DFT results

compound	symmetry	system	expt.	method	remark	result
MgCu2SnSe4	I-4	-	-	MS0	-	volume per atom 23.9 Å^3/atom
Sr$_{2}$Si$_{3}$GeO$_{10}$	P$\bar{1}$	lattice fixed to that of Ca$_{2}$Si$_{3}$GeO$_{10}$	-	r2SCAN	-	ε$_{s}$ 9.4
Cd$_{2}$Mg$_{2}$ZnSe$_{5}$ (cadmium magnesium zinc selenide)	R3m	-	-	LDA	-	volume per atom 25.8 Å^3/atom
NbMo2Al9	Fmmm	-	-	PET-OMat-S (machine-learned potential)	-	max. Γ phonon freq. (computed cell) 397.4 cm-1
Cd$_{2}$Hg$_{2}$ZnS$_{5}$ (cadmium mercury zinc sulfide)	R3m	-	-	PBEsol	-	E$_{f}$ -0.48 eV atom⁻¹
ordered In$_{0.125}$Ga$_{0.875}$Sb	F$\bar{4}$3m	-	-	HSE06	-	calculated E$_{g}$ 0.56 eV
WNbSi$_{2}$C$_{4}$	P3m1	-	-	MS-PBEl	-	electronic DOS in a window of about ±0.2 eV centered on the Fermi energy 0.322 states/eV per atom
TaHfS3Se	P3m1	-	-	MGGAC	-	electronic DOS in a window of about ±0.2 eV centered on the Fermi energy 0.392 states/eV per atom
Hg$_{2}$CdZnO$_{4}$ (mercury cadmium zinc oxide)	I$\bar{4}$2m	-	-	PBEsol	doubtful: the cell is unstable against strain in DFT	C$_{11}$ 113.1 GPa; C$_{12}$ 102.3 GPa; C$_{13}$ 106.4 GPa; C$_{33}$ 128.0 GPa; C$_{44}$ -33.45 GPa
RbSnInBr5Cl	P1	-	-	HISS	doubtful: the cell and its end members may not have kept one structure	RbSnInCl$_{6}$–RbSnInBr$_{6}$ mixing energy (P312 endmembers as reference) -3.488 meV/atom
Mg2NbPd3	P4/mmm	+1% biaxial strain in the (100) plane	-	HSE06	-	volume per atom 15.9 Å^3/atom
ZnGa2GeO6	P-3m1	-	-	HLE17	-	calculated E$_{g}$ (direct) 0.213 eV
monoclinic wolframite-type copper tungstate	P2/c	biaxial ε$_{∥}$ = +1%, (010) plane	unstrained CuWO4 (triclinic cuproscheelite, P-1): ordered moment = 0.67 μB (for Cu)	PBEsol	not the ground state	largest local spin magnetic moment μ$_{spin}$ 0.612 μB; strain energy 1.019 meV/atom
LuScZnIn	I4/mmm	-3% biaxial strain in the (110) plane	-	r2SCAN	-	relative change in the (110) interplanar spacing 4.148 %
Bi$_{3}$AlSe$_{6}$ (bismuth aluminum selenide)	R3m	-	-	r2SCAN+D3(BJ)	-	E$_{f}$ -0.51 eV atom⁻¹
TaScCaBaO$_{6}$	F$\bar{4}$3m	-	-	LDA	doubtful	direction-averaged hole mass m$_{h}$ (harmonic mean) 1.260 m₀